Computed values

Calculations on InLuSe2 (space group Amm2) with HSE06 yield a volume of 23.6 Å³ per atom.
With HSE06, we obtain for AlCu3Ni2O6 (space group C2/m) a volume of 10.2 Å³ per atom.
With PBEsol, we obtain for AuH5Na2 (space group I4mm) a volume of 12.3 Å³ per atom.
Calculations on AsB4PSb2 (space group Pmm2) with HSE06 yield a volume of 15.1 Å³ per atom.
Calculations on Al2C2Ca (space group P-3m1) (-3.6% biaxial strain in the (0001) plane) with PBEsol yield a volume of 12.1 Å³ per atom.
Calculations on As3Bi2Ga3In2 (space group R3m) with PET-MAD-S 1.6 (machine-learned potential) yield a volume of 28.6 Å³ per atom.
Calculations on β-GaN (-0.8% biaxial strain in the (001) plane) with PBEsol yield a volume of 11.3 Å³ per atom. Experimentally, unstrained GaN (P63mc) has a volume of 11.52 Å³/atom (diffraction).
With LDA, we obtain for AgCuIn2Te4 (space group I-42m) a volume of 30.5 Å³ per atom.
Calculations on LaRh2Zn3 (space group P6/mmm) (+1% uniaxial strain along [1-100]) with r2SCAN yield a volume of 17.5 Å³ per atom.
With r2SCAN, we obtain for CsLaTe2 (space group R3m) (+2.4% uniaxial strain along [11-20]) a volume of 44.5 Å³ per atom.
With r²SCAN+D3(BJ), we obtain for BiTlSe3 (space group R3m) a volume of 27.8 Å³ per atom.
Calculations on CuIr2Mo (space group P4/mmm) with r²SCAN+rVV10 yield a volume of 13.9 Å³ per atom.